| Formula | Symmetry | System | Functional | Remark | Result | experiment |
|---|---|---|---|---|---|---|
| Ga1 N2 Y1 | P3̄m1 | - | LDA | doubtful: the gap is so narrow that the bands may be inverted | harmonic average of the effective mass of holes over crystal directions 0.407 mₑ | - |
| Na2AgRhCl6 | Fm-3m | - | PBEsol | - | harmonic average of the effective mass of holes over crystal directions 2.073 mₑ | - |
| C1 N2 O1 Se2 | P2₁2₁2₁ | pressure: 2 GPa | r2SCAN+D3(BJ) | - | harmonic average of the effective mass of holes over crystal directions 2.423 mₑ | - |
| B2 K4 Li1 Na1 P4 | Cm | - | PBEsol | - | harmonic average of the effective mass of holes over crystal directions 1.068 mₑ; median of the energy distribution of optical transitions 3.969 eV | - |
| KAcCl4 | Fd-3m | - | r2SCAN | doubtful | harmonic average of the effective mass of holes over crystal directions 5.420 mₑ | - |
| Pb1 S2 Sn1 | Amm2 | under biaxial strain of -1% in the (001) plane | r2SCAN+rVV10 | doubtful | harmonic average of the effective mass of holes over crystal directions 0.208 mₑ | - |
| Hg1 Mg2 S4 Zn1 | I4̄2m | - | PBEsol | - | harmonic average of the effective mass of holes over crystal directions 0.434 mₑ; G_VRH 20.51 GPa; Hill-averaged Young's modulus 55.53 GPa; C11 80.40 GPa; C12 57.01 GPa | - |
| O6 Pb1 Ta2 | P4/mmm | - | PBEsol | doubtful | harmonic average of the effective mass of holes over crystal directions 1.210 mₑ | - |
| Br4 Cl2 Na2 Se1 | I4/m | - | WC | doubtful | harmonic average of the effective mass of holes over crystal directions 2.225 mₑ | - |
| Hg1 Li2 S2 Sn1 Te2 | P1 | - | r2SCAN | - | harmonic average of the effective mass of holes over crystal directions 0.871 mₑ; energy relative to the ordered Fmm2 structure 38.44 meV atom⁻¹ | - |
| tungstenite (WS₂) | P6₃/mmc | strained +3.6% in shear between [112̄0] and [11̄00] | rVV10 | - | harmonic average of the effective mass of holes over crystal directions 0.675 mₑ; strain-induced change in total energy 6.522 meV atom⁻¹; shear stress τ 3.115 GPa | WS2 (single-layer 2H, P63/mmc): hole mass 0.45 m_e (monolayer, doped, 85 K, ARPES) |
| C₁₈H₁₆Cl₂N₄Pd | P1̄ | pressure: 2 GPa | LDA | doubtful | harmonic average of the effective mass of holes over crystal directions 4.802 mₑ | - |
| Br2 Cl4 Te1 Tl2 | I4/mmm | - | LAK | - | harmonic average of the effective mass of holes over crystal directions 1.554 mₑ | - |
| C₃H₉ClSi | P2₁/m | - | r2SCAN | doubtful | harmonic average of the effective mass of holes over crystal directions 2.118 mₑ | - |
| C2H6IP | Pbca | - | r2SCAN+D3(BJ)-ATM | doubtful | harmonic average of the effective mass of holes over crystal directions 7.473 mₑ | - |
| Na5PO4Te | P4/nmm | - | PBEsol | doubtful | harmonic average of the effective mass of holes over crystal directions 1.624 mₑ | - |